With PBEsol, we obtain for Co2LaB2 (I4/mmm) (-1.5% uniaxial deformation along [001]) an atomic volume of 13 Å³ per atom.
With r2SCAN, we obtain for barium tin oxide (BaSnO3) (R-3m) an atomic volume of 15 Å³ per atom. In the lab, BaSnO3 (Pm-3m) shows a volume of 13.87 Å³/atom (diffraction).
Calculations on Ga5NAs4 (Imm2) with GFN1-xTB (tight binding) yield an atomic volume of 21 Å³ per atom.
Calculations on C7H8N4O (P21) with HSE06+D3(BJ) (remark: doubtful: it relaxed to a cell whose proportions differ from the given one's by over 8%) yield an atomic volume of 9 Å³ per atom.
With BEEF-vdW, we obtain for SnLa4AsTe2 (P2/m) an atomic volume of 34 Å³ per atom.
With HSE06, we obtain for cadmium zirconate (CdZrO3) (Pnma) (pressurized to 10 GPa) an atomic volume of 12 Å³ per atom.
Calculations on Pd12Cr (Im-3) with PET-OMat-S (machine-learned potential) (remark: not the ground state) yield an atomic volume of 15 Å³ per atom.
With PET-OMAD-S (machine-learned potential), we obtain for Ga2GeO5 (Pnnm) an atomic volume of 12 Å³ per atom.
With Stillinger-Weber (force field), we obtain for Zn8Cd2Se3STe6 (Pm) an atomic volume of 27 Å³ per atom.
Calculations on AgMnHf (I4mm) with LDA yield an atomic volume of 16 Å³ per atom.
With PET-MAD-S 1.6 (machine-learned potential), we obtain for Pd5AuP (P4/mmm) an atomic volume of 15 Å³ per atom.
With r2SCAN+SOC, we obtain for BiCsSSe (R3m) an atomic volume of 33 Å³ per atom.
Calculations on NiCuIr4W2 (P4/nmm) (+3% biaxial strain parallel to (001)) with PET-OMAD-S (machine-learned potential) yield an atomic volume of 14 Å³ per atom.
Calculations on SnAsO4F (C2/m) with PBEsol yield an atomic volume of 14 Å³ per atom.
With WC, we obtain for ZrCdN2 (I41/amd) an atomic volume of 13 Å³ per atom.
Calculations on Pb3Sc6Cd2Mg (C2/m) with mBEEF yield an atomic volume of 23 Å³ per atom.